1. NaLi$_{2}$(NO$_{3}$)$_{3}$ (space group C2/c): r²SCAN electronic permittivity 2.42, lowest optical vibration 73 cm⁻¹, highest vibration at Γ, with the longitudinal shift 1506 cm⁻¹, polar coupling factor 1/ε∞ − 1/ε0 0.286
2. PbPoF6 (space group R-3): r2SCAN+rVV10 magnetic moment 0.00 μB per atom
3. Bi$_{3}$O$_{2}$S$_{2}$Cl (space group P4/nmm): r2SCAN+rVV10 density-of-states mass of the electrons 1.16 mₑ, electron mass in the lightest direction 0.17 mₑ, electron mass in the heaviest direction 10.38 mₑ, electrons' distance to the next band at their edge 0.15 eV, density-of-states mass of the holes 1.04 mₑ, hole mass in the lightest direction 0.13 mₑ
4. CuNbCl$_{6}$ (space group R$\bar{3}$): r²SCAN formation energy -1.26 eV per atom
5. BaSrGe$_{6}$ (space group P$\bar{6}$m2): r2SCAN, from the optical spectrum plasma energy of the free electrons 5.71 eV
6. CaYbN (space group P3m1): r2SCAN+rVV10 density 5.77 g/cm³, energy above competing phases 59 meV/atom, cohesive energy 4.14 eV/atom, states at Fermi level 1.51 per eV per atom
7. CdI2-type platinum(IV) oxide: HSE calculated band gap 2.97 eV; vs expt.: PtO2 (P-3m1): band gap = 1.3 eV (film, optical)
8. Mg$_{2}$TlPb (space group Fm$\bar{3}$m): linear response in PBEsol electron-phonon coupling λ 0.89